Computed values

According to optB88-vdW, silicon replacing bismuth in In3Bi3Se8 [R-3m, #166] (substituted fraction x = 1/6) has a density of states within about 0.4 eV of the Fermi level of 0.219 states/eV per atom.

At the v2-sregTM level, Sr2TiAlO6 [Fm-3m, #225] shows a density of states within about 0.4 eV of the Fermi level of 0.460 states/eV per atom.

According to r2SCAN+rVV10, zirconium replacing cobalt in inverse Heusler Fe2CoGe (substituted fraction x = 1/8) has a density of states within about 0.4 eV of the Fermi level of 0.583 states/eV per atom, a spin polarisation near the Fermi level of -34.81 % and a largest spin moment on one atom of 2.927 μB.

According to r2SCAN, Ni7Zn [Fm-3m] has a density of states within about 0.4 eV of the Fermi level of 0.984 states/eV per atom, a spin polarisation near the Fermi level of -65.41 % and a largest spin moment on one atom of 0.787 μB.

At the MS-PBEl level, a neutral aluminum vacancy in AgCuAl6 [Fm-3m, #225] (32-atom simulation cell) shows a density of states within about 0.4 eV of the Fermi level of 0.351 states/eV per atom.

At the rev-vdW-DF2 level, MoP2 [Cmc21, #36] shows a density of states within about 0.4 eV of the Fermi level of 0.186 states/eV per atom.

At the r2SCAN level, a neutral interstitial hydrogen atom in MnGa4Al [I4/mcm, #140] (24-atom simulation cell) shows a density of states within about 0.4 eV of the Fermi level of 0.443 states/eV per atom, a spin polarisation near the Fermi level of -23.59 %, a net spin moment of the cell of 7.574 μB and a largest spin moment on one atom of 2.211 μB.

According to PBEsol, Ge substituting for Cu in Au3Cu [Pm-3m] (1 in 8) has a density of states within about 0.4 eV of the Fermi level of 0.323 states/eV per atom.

At the r2SCAN level, a neutral silicon vacancy (site 1 of 2) in MgRh2Zn3Si2 [P3m1, #156] (32-atom simulation cell) shows a density of states within about 0.4 eV of the Fermi level of 0.281 states/eV per atom.

In the lab, LaVO3 (Pnma) shows an ordered moment of 1.3 μB (for V, roughly, by neutron scattering). According to r2SCAN, LaVO3 [R-3c, #167] (remark: not the ground state) has a density of states within about 0.4 eV of the Fermi level of 0.454 states/eV per atom, a spin polarisation near the Fermi level of 100 % and a largest spin moment on one atom of 1.593 μB.

According to LDA, Ti2InN MAX phase has a density of states within about 0.4 eV of the Fermi level of 0.536 states/eV per atom.

At the rev-vdW-DF2 level, Mo2GaB [P63/mmc, #194] shows a density of states within about 0.4 eV of the Fermi level of 0.486 states/eV per atom.

At the HSE12s level, Zr6Co4AgAu [I4/mmm] (remark: doubtful: the cells may be in different spin or electronic states, so their differences needn't come from the stated change) shows a density of states within about 0.4 eV of the Fermi level of 0.732 states/eV per atom.

At the PBEsol level, V2Ti2O7 [C2/m, #12] shows a density of states within about 0.4 eV of the Fermi level of 0.474 states/eV per atom, a spin polarisation near the Fermi level of 92.75 %, a shear modulus (Hill average) of 47.26 GPa, a Young's modulus (Hill average) of 127.1 GPa, a largest spin moment on one atom of 1.533 μB and a Poisson's ratio (Hill average) of 0.344.

At the PBEsol level, indium replacing niobium (site 1 of 2) in Nb2W3Si3C8 [P3m1, #156] (x_In = 25%) shows a density of states within about 0.4 eV of the Fermi level of 0.425 states/eV per atom.

According to HSE06, a neutral scandium vacancy (4-fold site) in Sc5Se4 [I4/m, #87] (27-atom simulation cell) has a density of states within about 0.4 eV of the Fermi level of 0.632 states/eV per atom.